Simulation summary

Formula; Space group; Case; Method; Remark; Result; measured
Ca2Cu; Pnma, #62; +3.6% uniaxial strain along [100]; DFT-PBEsol; -; longest distance from Ca to its first shell of neighbours 3.459 Å; -
NbWSSe3; P3m1; +3% biaxial strain in the (0001) plane, other dimensions held; GFN1-xTB (tight binding); -; "density of states within about 0.2 eV of the Fermi level 0.831 states/eV per atom; energy relative to the unstrained cell 16.46 meV/atom; mean in-plane stress, positive in tension 4.536 GPa"; -
Be2Zn3Se2Te3; R3m, #160; -; DFT-r2SCAN; -; hole mass (harmonic mean over directions) 0.317 m_e; -
ZnSnS2; P4mm, #99; -; rev-vdW-DF2; doubtful; density of states within about 0.2 eV of the Fermi level 0.182 states/eV per atom; -
cesium telluride (Cs2Te); Fm-3m, #225; -; DFT-PBEsol; -; "density 3.849 g/cm³; mean distance to the nearest neighbour 3.806 Å; lattice constant a 8.789 Å; shortest distance from Cs to another atom 3.806 Å"; Cs2Te (Pnma): density = 4.3 g/cm³ (pycnometric)
InSbSTe2; -; sheet; HSEsol; -; theoretical smallest direct gap 1.349 eV; -
orthorhombic perovskite barium titanate; -; +3% biaxial strain in the (001) plane; DFT-PBEsol; -; volume 13.5 Å³ per atom; unstrained BaTiO3 (Amm2): volume = 12.85 Å³/atom (diffraction)
BaTaO3; Pm-3m, #221; +3% biaxial strain in the (111) plane; DFT-PBE; -; "lattice constant a 4.167 Å; density 8.423 g/cm³; mean distance to the nearest neighbour 2.245 Å; shortest distance from Ba to its first shell of neighbours 2.892 Å; longest distance from Ba to its first shell of neighbours 3.001 Å; strain normal to the (111) plane -2.670 %"; -
TbCr6Ge6; P6/mmm, #191; -; DFT-PBE; -; "lattice constant a 5.110 Å; lattice constant c 8.321 Å"; -
WV3S4Te4; P3m1; -; rVV10; -; "density 6.175 g/cm³; mean distance to the nearest neighbour 2.577 Å; lattice constant a 3.379 Å; lattice constant c 26.52 Å; mean distance from the V site to its 6 nearest neighbours 2.610 Å"; -
BaSrHfNbO6; P4_2/mmc, #131; -; DFT-PBE; -; volume 14.1 Å³ per atom; -
ordered Sn0.5Si2Ge1.5C; Cm, #8; -; revPBE; -; density of states within about 0.2 eV of the Fermi level 0.115 states/eV per atom; -
wurtzite cadmium telluride; P6_3mc, #186; +2% biaxial strain in the (0001) plane; DFT-PBE; -; "lattice constant a 4.769 Å; lattice constant c 7.558 Å; density 5.354 g/cm³; mean distance to the nearest neighbour 2.877 Å; shortest distance from Cd to its first shell of neighbours 2.877 Å; longest distance from Cd to its first shell of neighbours 2.897 Å"; "unstrained CdTe (P63mc): a = 4.57, c = 7.47 Å; unstrained CdTe (wurtzite, P63mc): density = 5.9 g/cm³ (300 K)"
K2BiNbO6; Pmm2, #25; -; DFT-PBEsol; -; density of states within about 0.2 eV of the Fermi level 0.247 states/eV per atom; -
ordered Cd0.5Zn0.5Ga2O4; C2/m, #12; +1% biaxial strain in the (001) plane, other dimensions held; PBE+D3(BJ); -; mean electron effective mass 0.17 electron masses; -
PdNi3F8; R-3, #148; -; PBE+U; -; formation energy -2.06 eV per atom; -